DFT results

As measured, unstrained AlAs (zinc blende, F-43m) has a highest zone-centre phonon of 363 cm⁻¹ (Raman). According to GGA-PBE, zinc-blende aluminum arsenide (+1% biaxial strain in the (001) plane, other dimensions held) (remark: without LO-TO splitting) has a highest Γ-point phonon frequency of 338 cm-1.
According to GFN1-xTB (tight binding), MoSSe in P6_3mc (remark: doubtful: it relaxed to a cell whose proportions differ from the given one's by over 8%) has an atomic volume of 19 A^3/atom.
According to LDA, SnAg2Li in Pm-3m has a calculated electronic band gap of 0.0 eV.
At the PET-MAD-S 1.6 (machine-learned potential) level, Al2PAs in R3m (remark: without LO-TO splitting) shows a highest Γ-point phonon frequency of 413 cm-1.